Simulation summary

crystal & symmetry & theory & remark & result & experimental value \\
\hline
CoAl$_{2}$Se$_{4}$ & #14 & r²SCAN+rVV10 & - & maximum magnetic moment on an individual atom 2.28 μ_B; μ_0M_s 0.00 T; FM stabilisation energy against the most favourable competing order -96 meV per magnetic atom & - \\
K3V2O6 & Cmmm & hybrid DFT (HSE06) & - & maximum magnetic moment on an individual atom 0.67 μ_B; μ_0M_s 0.00 T & - \\
MnGe & #123 & DFT (r2SCAN) & - & maximum magnetic moment on an individual atom 3.81 μ_B; μ_0M_s 0.00 T; Fermi-level spin polarization magnitude 0.00 %; FM stabilisation energy against the most favourable competing order -148 meV per magnetic atom & MnGe (B20, P213): ordered moment 1.81 μB (for Mn, neutron powder diffraction), saturation moment per atom 0.95 μB (in a saturating field, 5 K, approximate; field-induced technical saturation above about 13 T, helimagnet, magnetization curves) \\
VSnAs$_{2}$ & #59 & r²SCAN+rVV10 & - & maximum magnetic moment on an individual atom 1.87 μ_B; μ_0M_s 0.00 T; Fermi-level spin polarization magnitude 0.00 %; FM stabilisation energy against the most favourable competing order -104 meV per magnetic atom & - \\
MgMn4Te5 & I4/mmm & r²SCAN+rVV10 & - & maximum magnetic moment on an individual atom 4.11 μ_B; μ_0M_s 0.00 T; FM stabilisation energy against the most favourable competing order -411 meV per magnetic atom & - \\
MnVSiO$_{4}$ & #62 & r²SCAN+U & - & maximum magnetic moment on an individual atom 4.25 μ_B; μ_0M_s 0.29 T; FM stabilisation energy against the most favourable competing order -39 meV per magnetic atom & - \\
LaMgNiN$_{3}$ & #99 & DFT (r2SCAN) & the magnetic order is undecided & maximum magnetic moment on an individual atom 0.85 μ_B; μ_0M_s 0.11 T; Fermi-level spin polarization magnitude 100 %; FM stabilisation energy against the most favourable competing order 0.0 meV per magnetic atom & - \\
AgCu2AsO4 & P-1 & r²SCAN+rVV10 & - & maximum magnetic moment on an individual atom 0.68 μ_B; μ_0M_s 0.01 T; Fermi-level spin polarization magnitude 24 %; FM stabilisation energy against the most favourable competing order -13 meV per magnetic atom & - \\
Sr$_{3}$Y$_{2}$Si$_{3}$ & #14 & DFT (r2SCAN) & the magnetic order is undecided & maximum magnetic moment on an individual atom 0.07 μ_B; μ_0M_s 0.01 T; Fermi-level spin polarization magnitude 47 % & - \\
Mo3MnC2 & #7 & DFT (r2SCAN) & - & maximum magnetic moment on an individual atom 2.90 μ_B; μ_0M_s 0.00 T; Fermi-level spin polarization magnitude 0.00 %; FM stabilisation energy against the most favourable competing order -39 meV per magnetic atom & - \\
FeRhO$_{3}$ & #148 & r²SCAN+U & - & maximum magnetic moment on an individual atom 3.87 μ_B; μ_0M_s 0.00 T; FM stabilisation energy against the most favourable competing order -23 meV per magnetic atom & - \\
ordered Zr$_{0.5}$Ti$_{0.5}$CrGe & #107 & DFT (r2SCAN) & - & maximum magnetic moment on an individual atom 2.98 μ_B; μ_0M_s 0.00 T; Fermi-level spin polarization magnitude 0.00 %; FM stabilisation energy against the most favourable competing order -396 meV per magnetic atom & - \\
Sr$_{5}$VSb$_{4}$ & #5 & DFT (r2SCAN) & the magnetic order is undecided & maximum magnetic moment on an individual atom 1.90 μ_B; μ_0M_s 0.02 T & - \\
CuFeO$_{3}$ & #194 & r²SCAN+U & the magnetic order is undecided & maximum magnetic moment on an individual atom 3.63 μ_B; μ_0M_s 0.00 T & - \\
YMo2N3 & I-4m2 & DFT (r2SCAN) & the magnetic order is undecided & maximum magnetic moment on an individual atom 0.09 μ_B; μ_0M_s 0.04 T; Fermi-level spin polarization magnitude 10 %; FM stabilisation energy against the most favourable competing order 1 meV per magnetic atom & - \\
NpN2 & Fm-3m & DFT (r2SCAN) & - & maximum magnetic moment on an individual atom 1.39 μ_B; μ_0M_s 0.33 T; Fermi-level spin polarization magnitude 100 %; FM stabilisation energy against the most favourable competing order 32 meV per magnetic atom & - \\